Li4Ag4In [P-3m1] was studied in r2SCAN, where its cell volume per atom equals 16.3 Å³/atom.

Experiment gives TbNiGe2 (Cmcm) a volume of 17.06 Å³/atom (diffraction). Within PBEsol, TbNiGe2 [Cmcm] is found to have a cell volume per atom of 17.3 Å³/atom.

Ga2Ra3O6 [I4/mmm] was studied in r2SCAN, where its cell volume per atom equals 16.5 Å³/atom.

Within r2SCAN, CuNbSi2 [P4/nmm] is found to have a cell volume per atom of 13.9 Å³/atom.